Computed values

With vdW-DF3-opt2, we obtain for Nb2 Pd1 Te6 [C2/m] a calculated Eg of 0.0 eV. With a hybrid's calculation of manganese's light (HSE06 ΔSCF on r²SCAN+U's structure, scaled to measurement), we obtain for Ba2 Ca1 O6 Se1 [Fm-3m] a Mn²⁺ emission energy of 2.376 eV. With HSE06, we obtain for Ca(N3)2 [Fddd] a calculated Eg (direct) of 4.77 eV. With r²SCAN, we obtain for C1 Nb1 Ti2 [C2/m] a ρ_calc of 5.83 g/cc, a formation energy ΔEcp relative to the most competing phases of 80 meV atom⁻¹, an atomisation energy per atom of 6.34 eV atom⁻¹ and a D(EF) of 0.82 per eV per atom. Calculations on Co8Ni [I4/mmm] with r²SCAN yield a rigidity modulus of 103 GPa and a Young's modulus E of 265 GPa. Calculations on S3 Y4 [Cmmm] with r²SCAN yield a net magnetic moment μ of 0.0 μ_B/atom. With r²SCAN, we obtain for Mg3Pd3Au2 [Pmmm] a net magnetic moment μ of 0.0 μ_B/atom. With PBEsol, we obtain for NiPdTe [Pnma] a formation energy from the elements of -0.3 eV atom⁻¹. With the study of adsorption in HSE06+D4 (starting from r²SCAN's structures), we obtain for a (114)-oriented As2 Cu1 Ga3 Te2 surface [P-4m2] a HSE06+D4 adsorption energy of oxygen of 1.03 eV, a HSE06+D4 adsorption energy of sulfur of -0.01 eV and a difference in adsorption energies ΔE_ads(O) − ΔE_ads(S) from D4-corrected HSE06 of 1.042 eV. Calculations on Nb3Be2B2 [Immm] with PBEsol yield a bulk modulus B0 of 226 GPa. Calculations on the neutral oxygen vacancy in Ir6 O19 Sr4 [I23] (O-rich growth conditions) with r²SCAN yield a formation enthalpy of 1.1 eV. With r²SCANh, we obtain for Y8Sc18GaN27 [P3m1] a net magnetic moment μ of 0.0 μ_B/atom. With r²SCAN, against HSE06's band edges, we obtain for manganese replacing boron in zinc-blende boron phosphide a donor ionisation energy (EC − ED) of 1.55 eV, an acceptor energy level EA measured from the top of the valence band of 1.78 eV and a deepest defect level measured from the nearest band edge of 0.41 eV. With r²SCAN, we obtain for Au2 Bi1 Cd1 [P-6m2] a specific surface energy of the easiest face in its most favourable termination of 0.56 J/m2 and a work function Φ for the most stable facet and termination of 4.30 eV. With r²SCAN+rVV10, we obtain for Ba2 In1 Sb1 Se5 [Cmc21] a calculated Eg of 1.1 eV. In the lab, Ba2 In1 Sb1 Se5 (Cmc21) shows a band gap of 1.92 eV (powder). With r²SCAN, we obtain for a (114)-oriented Mg2 Pd5 Th1 surface [I4/mmm] (remark: on (114), C next to Th, H to Pd) a r²SCAN co-adsorption energy of adjacent CH4 fragments of 0.22 eV.